{"formula": "colquiriite-type LiCaVF6", "sg": "P-31c, no. 163", "xc": "PBE", "atomic volume [Å3/atom]": 12.9}
{"formula": "W2AuAl5", "sg": "P4/mmm, no. 123", "case": "+1.5% biaxial strain parallel to (001)", "xc": "RPBE", "remark": "doubtful", "mean density of states in a window of roughly ±0.2 eV centred on EF [states/eV per atom]": 0.194}
{"formula": "Co3PdSi4", "sg": "R3, no. 146", "case": "under 4 GPa pressure", "xc": "PBEsol", "atomic volume [Å3/atom]": 11.2}
{"formula": "Hf5C2Ge2Sn", "sg": "R3m, no. 160", "xc": "rSCAN", "remark": "doubtful: it includes the strain energy of another functional's geometry", "heat of formation [eV per atom]": -0.13}
{"formula": "AgHgPS3", "sg": "Cc", "xc": "PET-OMAD-S (machine-learned potential)", "atomic volume [Å3/atom]": 21.0}
{"formula": "delta-TiCu", "sg": "P4/mmm", "xc": "PBEsol", "heat of formation [eV per atom]": -0.05, "experiment": "TiCu (P4/nmm): formation enthalpy = -22.2 kJ/mol, or -0.115 eV/atom (powder, calorimetry)"}
{"formula": "BaMn6Ni2Al3", "sg": "P6/mmm, no. 191", "xc": "PBE", "atomic volume [Å3/atom]": 17.1}
{"formula": "MgCd3S2Se2", "sg": "Amm2, no. 38", "case": "+2.4% biaxial strain parallel to (010)", "xc": "SevenNet-0 (machine-learned potential)", "atomic volume [Å3/atom]": 27.9}
{"formula": "ordered Hf0.5Ti1.5N", "sg": "Pmn2_1, no. 31", "case": "-1.2% biaxial strain parallel to (001)", "xc": "r2SCAN", "mean density of states in a window of roughly ±0.4 eV centred on EF [states/eV per atom]": 0.459, "total energy per atom referenced to zero strain [meV per atom]": 3.928, "average of the two in-plane principal stresses (tension taken as positive) [GPa]": -3.988}
{"formula": "Ba2ZrTiO6", "sg": "Fm-3m, no. 225", "xc": "MACE-MPA-0+D3(BJ) (machine-learned potential)", "atomic volume [Å3/atom]": 14.0}
{"formula": "BiGaSe2Te", "case": "2D sheet, cell parameters taken from BiSbSe2Te", "xc": "HSE06", "remark": "doubtful", "electron work function [eV]": 6.05}
{"formula": "KCuH3", "sg": "I4/mcm, no. 140", "case": "+2.4% uniaxial deformation along [110], cell otherwise fixed", "xc": "PBEsol", "remark": "doubtful: the cells may differ in a second way, such as a distortion that only some of them made, so their differences needn't come from the stated change", "mean nearest-neighbour (NN) spacing [Å]": 1.824}
{"formula": "AsGaSe2Te", "sg": "R3m, no. 160", "xc": "PBE+D3", "calculated bandgap [eV]": 0.00}
{"formula": "Ga2AlSb3", "sg": "Pm, no. 6", "case": "uniaxial strain ε = +2% along [001]", "xc": "r2SCAN", "a-axis length [Å]": 7.501, "unit-cell edge length b [Å]": 4.339, "lattice parameter c [Å]": 10.86, "crystallographic density Dx [g cm⁻³]": 4.995, "mean nearest-neighbour (NN) spacing [Å]": 2.667, "shortest Sb–neighbor distance in the first coordination shell [Å]": 2.664}
{"formula": "GeSc2Se2Te2", "sg": "I-4m2, no. 119", "xc": "SevenNet-l3i5 (machine-learned potential)", "lowest zone-centre optic mode frequency (negative when imaginary) [cm^-1]": -26.31}
{"formula": "CuIr", "sg": "P4/mmm, no. 123", "xc": "LDA", "mean density of states in a window of roughly ±0.2 eV centred on EF [states/eV per atom]": 1.486, "⟨vF⟩ [10⁵ m/s]": 3.452}
{"formula": "cuprite (Cu2O)", "xc": "PBEsol+SOC", "remark": "without LO-TO splitting", "highest optical phonon frequency at Γ [cm^-1]": 651, "experiment": "highest zone-centre phonon = 605 cm⁻¹ (cuprite, single crystal, infrared reflectance with Kramers-Kronig transformation)"}
{"formula": "orthorhombic La2Ti2O7", "sg": "Cmc2_1, no. 36", "case": "strained +3.6% in shear between [010] and [100]", "xc": "r2SCAN", "remark": "doubtful", "orientationally averaged effective hole mass (harmonic average) [m_0]": 4.146}
{"formula": "CaHgGeSe3", "sg": "P-6, no. 174", "xc": "PBEsol", "atomic volume [Å3/atom]": 29.8}
{"formula": "Bi2TiFeO6", "sg": "Amm2, no. 38", "case": "-4.5% biaxial strain parallel to (001)", "xc": "PBE", "atomic volume [Å3/atom]": 15.3}
{"formula": "Pb3CdS4", "sg": "R-3m", "case": "on the lattice of Pb3CdSe4", "xc": "LAK", "calculated bandgap [eV]": 1.45}
{"formula": "ordered Cd0.25Zn0.75O", "sg": "Cm, no. 8", "case": "(001) in-plane biaxial strain of +2.25%, no out-of-plane cell relaxation", "xc": "PBE", "average of the two in-plane principal stresses (tension taken as positive) [GPa]": 5.284}
{"formula": "MoReSe4", "case": "sheet, +1% biaxial strain in its plane", "xc": "LDA", "mean nearest-neighbour (NN) spacing [Å]": 2.486, "thickness between the outermost atoms [Å]": 3.534, "shortest Se–neighbor distance in the first coordination shell [Å]": 2.466, "distance from Se to its farthest first-shell neighbor [Å]": 2.564}
{"formula": "InLiP2O6", "sg": "C2", "xc": "PBE+D3(BJ)", "heat of formation [eV per atom]": -1.88}
{"formula": "MgSeO4", "sg": "Cmcm, no. 63", "case": "-1.5% biaxial strain parallel to (001)", "xc": "PET-MAD-S 1.6 (machine-learned potential)", "atomic volume [Å3/atom]": 11.9}
{"formula": "Mo3ReS8", "sg": "Imm2", "xc": "GFN1-xTB (tight binding)", "remark": "doubtful: it relaxed to a cell whose proportions differ from the given one's by over 8%", "atomic volume [Å3/atom]": 17.7}
{"formula": "cubic perovskite CsHgF3", "sg": "Pm-3m, no. 221", "xc": "PBEsol", "calculated bandgap [eV]": 0.69}
{"formula": "Cu2InSb", "sg": "Pmma, no. 51", "case": "cell parameters taken from Ni2InSb", "xc": "PBE", "mean density of states in a window of roughly ±0.2 eV centred on EF [states/eV per atom]": 0.309}
{"formula": "WNb2Mo3Co7", "sg": "R3m, no. 160", "xc": "r2SCAN", "remark": "doubtful", "atomic volume [Å3/atom]": 13.2}
{"formula": "MnPtPdNi", "sg": "Pmmm, no. 47", "xc": "PET-OMat-S (machine-learned potential)", "B0 [GPa]": 155}
{"formula": "AlNbO4", "sg": "Imm2, no. 44", "case": "(001) in-plane biaxial strain of +3%, no out-of-plane cell relaxation", "xc": "PBEsol", "total energy per atom referenced to zero strain [meV per atom]": 25.18, "average of the two in-plane principal stresses (tension taken as positive) [GPa]": 7.465}
{"formula": "Pt3Zn3Ga2", "sg": "Pmm2, no. 25", "xc": "r2SCAN", "remark": "doubtful: it includes the strain energy of another functional's geometry", "heat of formation [eV per atom]": -0.40}